First-principles data

DFT-HSE06 run on CuMgS3Sc in R3m, No. 160 finished: calculated VBM–CBM gap = 1.01 eV
DFT-HSE06 run on BF4IMg in P42/ncm, No. 138 finished: calculated VBM–CBM gap = 5.25 eV
r2SCAN+U run on Co3O12RhSr4 in P1, No. 1 finished: calculated VBM–CBM gap = 0.14 eV
DFT-HSE06 run on KNOSi in Pca21, No. 29 finished: calculated VBM–CBM gap = 5.63 eV
DFT-HSE06 run on CdP3RbTl2 in P42/mmc, No. 131 finished: calculated VBM–CBM gap = 0.00 eV
DFT-PBE run on Ba2GdKS4 in I-42m, No. 121 finished: calculated VBM–CBM gap = 2.03 eV
DFT-HSE06 run on AgCl6Rb2Tm in Fm-3m, No. 225 (remark: 4f levels left out) finished: calculated VBM–CBM gap = 5.16 eV
DFT-r2SCAN run on NbMoB in Cmcm finished: calculated VBM–CBM gap = 0.00 eV
DFT-HSE06 run on Bi2O5Te in P21, No. 4 finished: calculated VBM–CBM gap = 2.81 eV [measured: Bi2O5Te (Aem2): band gap = 3.21 eV]
DFT-r2SCAN run on Rb2KInF6 in P42/mmc finished: calculated VBM–CBM gap = 5.83 eV
DFT-HSE06 run on Cs2CuSb in P42/m, No. 84 finished: calculated VBM–CBM gap = 1.79 eV
r2SCAN+rVV10 run on BaK2Pt2Te4 in Immm, No. 71 finished: calculated VBM–CBM gap = 0.35 eV
DFT-PBE run on Cs2Se3 in Cmc21, No. 36 finished: calculated VBM–CBM gap = 0.77 eV
DFT-r2SCAN run on GdNiGe3 in Cmmm finished: calculated VBM–CBM gap = 0.00 eV
DFT-HSE06 run on Nd2O9Th3 in I-4m2, No. 119 (remark: 4f levels left out) finished: calculated VBM–CBM gap = 4.13 eV
DFT-r2SCAN run on Fe2O6RuZn in R3, No. 146 finished: calculated VBM–CBM gap = 0.30 eV